Crystal; Symmetry; Case; experimental value; Theory; Remark; Result
ordered PbS₀.₅Se₀.₅; -; 2D form; -; rSCAN; doubtful; electron affinity (EA) 2.90 eV
orthorhombic lead metastannate; #38; -; PbSnO3 (Fd-3m): band gap 2.8 eV (powder, UV-vis diffuse reflectance); PBE0; -; calculated lowest direct band-gap energy E_dir 4.295 eV
γ-CuTi; #129; under an applied pressure of 3 GPa; CuTi (P4/nmm) at ambient pressure: volume 14.22 Å³/atom (diffraction); LDA; -; average volume per atom 13.2 Å³ per atom
ordered CrICl₀.₅Br₁.₅; -; 2D form; -; r2SCAN; doubtful; valence band maximum below the vacuum level 6.75 eV
TaTiN2; P-6; +1.5% biaxial strain in the (0001) plane; -; PBEsol; -; "density of states N(E) averaged over approximately EF ± 0.4 eV 0.369 states/eV per atom; E_strained − E_unstrained 9.067 meV/atom; ⟨σ∥⟩ (tension positive) 8.800 GPa"
orthorhombic Mn₂OTe; #25; -; -; PBEsol; doubtful; density of states N(E) averaged over approximately EF ± 0.2 eV 0.259 states/eV per atom
hexagonal phosphorus tribromide; #173; biaxially strained by -0.5% in the (0001) plane; -; rev-vdW-DF2; -; "E_strained − E_unstrained 0.147 meV/atom; ⟨σ∥⟩ (tension positive) -0.066 GPa"
trigonal ordered InSe₀.₈₇₅S₀.₁₂₅; #156; [112̄0], [0001] shear strain component = +0.75%; -; PBE+D3(BJ); -; "mean nearest-neighbor separation 2.646 Å; distance from sulfur to the closest atom in its first coordination shell 2.568 Å; first-shell S bond distance (max.) 2.568 Å"
monoclinic Al₄AsN₂P; #6; -; -; PBEsol; -; formation energy per atom -0.62 eV per atom
Sr2NbRuO6; P4/mbm; -; -; PBEsol; -; "density of states N(E) averaged over approximately EF ± 0.4 eV 0.283 states/eV per atom; spin polarization near EF -36.85 %; largest atomic spin magnetic moment 0.851 μB; relative energy E_rel (reference: I4/m ordering) 30.70 meV/atom"
beta-gallium(II) sulfide; -; initial symmetry P63/mmc; volume 21.57 Å³/atom (diffraction); SevenNet-0+D3(BJ) (machine-learned potential); -; average volume per atom 21.7 Å³ per atom
Ti2Fe4SnC; P4/mmm; at 12 GPa; -; PBEsol; -; "lattice parameter a 3.915 Å; lattice constant c 5.697 Å; ρ_calc 8.553 g/cm3; mean nearest-neighbor separation 2.381 Å; distance from tin to the closest atom in its first coordination shell 2.509 Å; first-shell Sn bond distance (max.) 2.849 Å"
GaSnTe2; P4/mmm; -; -; LAK; -; "density of states N(E) averaged over approximately EF ± 0.2 eV 0.436 states/eV per atom; Fermi-surface average of vF 6.641 10⁵ m/s"
fcc titanium; -; -; "Ti (P63/mmc): Young's modulus 107 GPa (in tension); Ti (phase not stated): shear modulus 44 GPa (listed as C44 of isotropic polycrystal)"; r2SCAN; -; "density of states N(E) averaged over approximately EF ± 0.2 eV 1.568 states/eV per atom; Fermi-surface average of vF 3.491 10⁵ m/s; VRH shear modulus G 40.10 GPa; Hill-averaged Young's modulus 107.6 GPa; elastic stiffness coefficient c11 138.5 GPa; elastic stiffness coefficient c12 100.2 GPa"
tetragonal dicobalt boride; #140; biaxially strained by -1.5% in the (001) plane; unstrained Co2B (I4/mcm): volume 8.85 Å³/atom (diffraction); PBE; -; average volume per atom 8.6 Å³ per atom
monoclinic ordered Sn₂.₅Si₁.₅C; #8; -; -; PET-OMat-S (machine-learned potential); without LO-TO splitting; highest Γ-point phonon frequency 962 1/cm
Ba2ZrSnO6; P4/mmm; -; -; MACE-MPA-0+D3(BJ) (machine-learned potential); -; lowest optical-branch frequency at the BZ center (negative for an imaginary mode) 75.36 1/cm
monoclinic AlB₂N₂P; #8; -; -; PBE+D3(BJ); doubtful: the result may have an error that comes from the set-up or the analysis; first-shell Al bond distance (max.) 1.873 Å
rock-salt indium monoselenide; -; -; -; r2SCAN; -; "density of states N(E) averaged over approximately EF ± 0.2 eV 0.480 states/eV per atom; Fermi-surface average of vF 8.496 10⁵ m/s"
tetragonal Ca₂LuO₆Ta; #123; -; -; r2SCAN+D3(BJ); -; formation energy per atom -3.23 eV per atom
tetragonal ordered HgSe₀.₈Te₀.₂; #119; uniaxial strain ∥ [001]: +2%, transverse dimensions constant; -; Stillinger-Weber (force field); -; "E_strained − E_unstrained 2.405 meV/atom; tension-positive uniaxial stress 1.307 GPa"
cubic Fe₄LuY; #216; -; -; PET-OMat-S (machine-learned potential); without LO-TO splitting; highest Γ-point phonon frequency 250 1/cm
tetragonal ordered BaHf₀.₂₅Zr₀.₂₅Ti₀.₅O₃; #139; biaxially strained by -0.5% in the (001) plane; -; PBEsol; -; average volume per atom 13.5 Å³ per atom
NiMn2S4; Fd-3m; -; -; PET-OMat-S (machine-learned potential); -; average volume per atom 15.7 Å³ per atom